DFT results

We ran DFT (PBEsol) on monoclinic VTi3Si3Ge (space group Pm, no. 6) (on the lattice of ZrTi3Si3Ge) and found that its density of states within about 0.2 eV of the Fermi level is 0.590 states/eV per atom.
When HgBa2CuO4 (space group P4/mmm) (+3% biaxial strain in the (001) plane) is calculated with DFT-LDA, the density of states within about 0.2 eV of the Fermi level is 0.097 states/eV per atom, the energy relative to the unstrained cell is 16.83 meV/atom and the mean in-plane stress, positive in tension is 5.026 GPa.
When a freestanding sheet of ordered PtS0.5Te0.5 (+0.5% uniaxial strain along a shortest lattice vector) is calculated with DFT (PBEsol), the density of states within about 0.2 eV of the Fermi level is 0.556 states/eV per atom, the energy relative to the unstrained cell is 0.042 meV/atom and the uniaxial stress, positive in tension is 0.204 N/m.
When RePt9 (space group P-6m2) (at 12 GPa) is calculated with DFT (PBE), the density of states within about 0.2 eV of the Fermi level is 1.397 states/eV per atom.
When rhombohedral ordered Ta0.5Nb0.5Si (space group R-3m, no. 166) (at 12 GPa) is calculated with rSCAN, the density of states within about 0.2 eV of the Fermi level is 0.556 states/eV per atom and the mean Fermi velocity is 5.474 10⁵ m/s.
When Ti4IrNi3 (space group P4/mmm) is calculated with WC, the density of states within about 0.2 eV of the Fermi level is 1.267 states/eV per atom.
When tetragonal ordered Cd1.5Zn1.5P2 (space group P-42m, no. 111) is calculated with DFT (PBEsol) (remark: doubtful), the density of states within about 0.2 eV of the Fermi level is 0.126 states/eV per atom.
We ran r2SCAN+D3(BJ) on trigonal ordered Ga0.5Al0.5Bi (space group P3m1, no. 156) (-4.5% uniaxial strain along [0001]) and found that its density of states within about 0.2 eV of the Fermi level is 0.041 states/eV per atom.
When cubic MoRu2Al (space group Fm-3m, no. 225) (at 6 GPa) is calculated with DFT (PBEsol), the density of states within about 0.2 eV of the Fermi level is 0.858 states/eV per atom and the mean Fermi velocity is 2.616 10⁵ m/s.
When ScTaIn2As2 (space group F222) (+2.25% biaxial strain in the (001) plane) is calculated with DFT (PBE), the density of states within about 0.2 eV of the Fermi level is 0.493 states/eV per atom.
When Cr (space group Im-3m) is calculated with AM05, the density of states within about 0.2 eV of the Fermi level is 0.662 states/eV per atom, the mean Fermi velocity is 5.457 10⁵ m/s, the shear modulus (Hill average) is 141.6 GPa, the Young's modulus (Hill average) is 367.0 GPa, the elastic constant C11 is 557.0 GPa and the elastic constant C12 is 171.2 GPa. As measured, it has a shear modulus of 115.3 GPa (bcc), a Young's modulus of 290 GPa (bcc, 293 K), a C11 of 350 GPa (single crystal, 300 K) and a C12 of 66 GPa (single crystal).
When hexagonal InC6 (space group P6/mmm, no. 191) is calculated with DFT (PBE), the density of states within about 0.2 eV of the Fermi level is 0.231 states/eV per atom.
We ran DFT (PBEsol) on a freestanding sheet of niobium diselenide (NbSe2) and found that its density of states within about 0.2 eV of the Fermi level is 0.684 states/eV per atom.
When NbMoS4 (space group P-6m2) (-1% uniaxial strain along [1-100]) is calculated with r2SCAN meta-GGA, the density of states within about 0.2 eV of the Fermi level is 0.413 states/eV per atom.
We ran r2SCAN meta-GGA on rhombohedral Zr6CN3 (space group R3, no. 146) (+2.25% uniaxial strain along [0001], other dimensions held) and found that its density of states within about 0.2 eV of the Fermi level is 0.607 states/eV per atom, its energy relative to the unstrained cell is 8.073 meV/atom and its uniaxial stress, positive in tension is 7.861 GPa.
When CaCuP (space group P63/mmc) is calculated with PW91 (remark: doubtful: the average over energy may be far from the value at the Fermi level itself, and can even change the other way), the density of states within about 0.2 eV of the Fermi level is 0.088 states/eV per atom.